{"formula": "LiGe2N3 (110)", "sg": "#36", "case": "14.3 Å slab", "xc": "GGA-PBEsol", "conduction band minimum below the vacuum level [eV]": 3.24}
{"formula": "SnGe2N4 (010)", "sg": "#11", "case": "4.8 Å slab", "xc": "HSE06@PBE", "conduction band minimum below the vacuum level [eV]": 5.75}
{"formula": "rutile SnO2", "sg": "P42/mnm", "case": "(001) surface, 4.8 Å film", "xc": "DFT-LDA", "conduction band minimum below the vacuum level [eV]": 6.03, "experiment": "SnO2 (P42/mnm): electron affinity 4.45 eV"}
{"formula": "MgZnO2 (010)", "sg": "#8", "case": "8.3 Å slab", "xc": "DFT-LDA", "conduction band minimum below the vacuum level [eV]": 4.14}
{"formula": "ZrS2", "case": "V_Zr× defect in a sheet, 36-atom supercell", "xc": "HSE", "conduction band minimum below the vacuum level [eV]": 4.98}
{"formula": "In2GaAs2Sb (010)", "sg": "#44", "case": "6.4 Å slab", "xc": "WC", "conduction band minimum below the vacuum level [eV]": 4.32}
{"formula": "GaAl3P3As (11-20)", "sg": "#160", "case": "3.9 Å slab", "xc": "DFT-LDA", "conduction band minimum below the vacuum level [eV]": 4.03}
{"formula": "MgPbO2 (100)", "sg": "#129", "case": "9.6 Å slab", "xc": "GGA-PBE", "conduction band minimum below the vacuum level [eV]": 3.53}
{"formula": "anatase-type ZrO2 (110)", "case": "8.5 Å slab", "xc": "r²SCAN", "conduction band minimum below the vacuum level [eV]": 2.45, "experiment": "ZrO2 (phase not stated): electron affinity 2.07 eV"}
{"formula": "MgCd3O4", "sg": "Cm", "case": "(010) surface, 8.9 Å film", "xc": "r²SCAN", "conduction band minimum below the vacuum level [eV]": 4.67}
{"formula": "Si3GeSn2 (100)", "sg": "#44", "case": "H-terminated 6.1 Å slab", "xc": "GGA-PBE", "conduction band minimum below the vacuum level [eV]": 3.43}
{"formula": "wurtzite InSb (10-10)", "sg": "#186", "case": "8.0 Å slab", "xc": "DFT-LDA", "conduction band minimum below the vacuum level [eV]": 4.10, "experiment": "InSb (zincblende, F-43m): electron affinity 4.72 eV (300 K)"}
{"formula": "SrZnNF (100)", "sg": "#129", "case": "5.5 Å slab", "xc": "GGA-PBE", "conduction band minimum below the vacuum level [eV]": 2.73}
{"formula": "TaNSe", "sg": "P21/c", "case": "(010) surface, 5.7 Å film", "xc": "GGA-PBEsol", "conduction band minimum below the vacuum level [eV]": 5.52}
{"formula": "YAlO3", "case": "(11-20) slab, slab thickness of about 8 Å, surface indexed in the ordered cell", "xc": "GGA-PBEsol", "conduction band minimum below the vacuum level [eV]": 2.52}
{"formula": "3R-MoS2", "sg": "R3m", "case": "sheet, 3 layers", "xc": "RPBE", "remark": "doubtful", "conduction band minimum below the vacuum level [eV]": 4.08, "experiment": "MoS2 (P63/mmc): electron affinity 4 eV"}
{"formula": "alumotantite (AlTaO4)", "case": "(010) face, 16.9 Å slab", "xc": "GGA-PBEsol", "conduction band minimum below the vacuum level [eV]": 3.87}
{"formula": "zinc blende SnC (110)", "case": "H-terminated 8.9 Å slab", "xc": "r²SCAN", "conduction band minimum below the vacuum level [eV]": 2.60}
{"formula": "Al2CS", "sg": "R3m", "case": "(11-20) surface, 5.1 Å film", "xc": "HSEsol", "remark": "doubtful: the step to a band edge, which was taken from another method's bands, may not hold here", "conduction band minimum below the vacuum level [eV]": 4.17}
{"formula": "WSeTe", "sg": "#186", "case": "2D form, 2-layer-thick film", "xc": "DFT-LDA", "remark": "doubtful", "conduction band minimum below the vacuum level [eV]": 4.93}
{"formula": "CrOCl", "sg": "#59", "case": "2D form, 2-layer-thick film", "xc": "rev-vdW-DF2", "conduction band minimum below the vacuum level [eV]": 5.17}
{"formula": "GeSb2Se4", "sg": "#160", "case": "2D form, 1L", "xc": "optB86b-vdW", "remark": "doubtful", "conduction band minimum below the vacuum level [eV]": 4.91}
{"formula": "diamond cubic Si (001)", "sg": "#227", "case": "H-terminated 5.5 Å slab", "xc": "optB88-vdW", "conduction band minimum below the vacuum level [eV]": 3.30}
{"formula": "Sn2ZnO3", "case": "V_O× defect (next to 1 Sn and 3 Zn) in a sheet, 36-atom supercell", "xc": "HSE", "remark": "doubtful", "conduction band minimum below the vacuum level [eV]": 2.57}
{"formula": "orthorhombic CaH2 (010)", "case": "3.5 Å slab", "xc": "r²SCAN", "conduction band minimum below the vacuum level [eV]": 1.65}
{"formula": "cubic InN (110)", "case": "5.4 Å slab", "xc": "HSEsol", "conduction band minimum below the vacuum level [eV]": 4.60, "experiment": "InN (P63mc): electron affinity 5.7 eV"}
{"formula": "tungstenite (WS2)", "sg": "#194", "case": "2D form, 2-layer-thick film", "xc": "revTPSS", "conduction band minimum below the vacuum level [eV]": 3.93, "experiment": "WS2 (R3m): electron affinity 3.62 eV (film, 1 layer, inverse photoemission with UPS)"}
{"formula": "Ga2AlAsSb2", "sg": "Imm2", "case": "(100) surface, 8.6 Å film", "xc": "revTPSS", "conduction band minimum below the vacuum level [eV]": 4.18}
{"formula": "MgCdS2 (11-20)", "sg": "#156", "case": "6.1 Å slab", "xc": "PBE+D3", "conduction band minimum below the vacuum level [eV]": 3.58}
{"formula": "BiSb3Se4Te2", "case": "2D form", "xc": "rev-vdW-DF2", "conduction band minimum below the vacuum level [eV]": 4.86}
{"formula": "In2AlAs3 (100)", "sg": "#119", "case": "8.4 Å slab", "xc": "HSE06@PBE", "conduction band minimum below the vacuum level [eV]": 3.70}
{"formula": "Ca2NH (10-10)", "sg": "#164", "case": "12.0 Å slab", "xc": "GGA-PBEsol", "conduction band minimum below the vacuum level [eV]": 1.35}